Simulation summary

ordered Hf0.5Zr1.5Cu in P4mm, tetragonal by HSE => volume 19.4 Å^3/atom
V4C3 in Cmmm by r²SCAN => volume 9.9 Å^3/atom
Al2GaN2P in P3m1, trigonal by PET-OMAD-S (machine-learned potential) => volume 13.3 Å^3/atom
N4Sc2SnZn in I-4, tetragonal by HSE => volume 14.0 Å^3/atom
Cs2PdCl4 in P4/mmm by PET-MAD-S 1.6+D3(BJ) (machine-learned potential) => volume 36.1 Å^3/atom [expt.: volume 36.76 Å³/atom (diffraction)]
BaP3 in C2/m, monoclinic, +1% biaxial strain parallel to (100) by GGA-PBEsol => volume 24.2 Å^3/atom
YV2Ga2 in I4/mmm by GAM => volume 17.6 Å^3/atom
ordered GaAs0.25Sb0.75 in I-42m, tetragonal by PBEsol+D3 => volume 27.1 Å^3/atom
Ru in Fmm2, orthorhombic by PET-OMAD-S (machine-learned potential) => volume 13.5 Å^3/atom [expt.: Ru (P63/mmc): volume 13.55 Å³/atom (diffraction)]
wurtsalt ZnZrN2 in P3m1 by WC => volume 12.0 Å^3/atom
GaLaZn in Ima2, orthorhombic by r²SCAN => volume 22.5 Å^3/atom
BaMg3O5Sr in Imm2, orthorhombic by r²SCAN => volume 13.6 Å^3/atom
BeZnS2 in R3m, -1.6% biaxial strain in the (0001) plane by r²SCAN => volume 16.6 Å^3/atom
Mg2PtSr in R3m, rhombohedral by GGA-PBEsol => volume 25.6 Å^3/atom
PtZn2 in P-3m1, trigonal by PBEsol+SOC => volume 14.3 Å^3/atom
AgNb in P4/nmm, tetragonal by GGA-PBEsol => volume 17.0 Å^3/atom
Ga2LaLu2 in I4/mmm, tetragonal by r²SCAN => volume 26.0 Å^3/atom
Ag2AlGaS4 in I-4 by r²SCAN => volume 21.4 Å^3/atom
Al3Ga2O8 in C2/m, monoclinic by r²SCAN => volume 9.7 Å^3/atom
Cu3Pt2Y in Imm2, orthorhombic by r²SCAN => volume 15.8 Å^3/atom
AuBr2Cl4Fr2Sc in I4/mmm, tetragonal by GGA-PBEsol => volume 31.5 Å^3/atom
Ca4ClF7 in Pm, monoclinic by HSE => volume 15.9 Å^3/atom
Al4As3In2N3 in P3m1, trigonal by r²SCAN => volume 18.0 Å^3/atom
Hg3STe2 in Cmc21 by optPBE-vdW => volume 33.8 Å^3/atom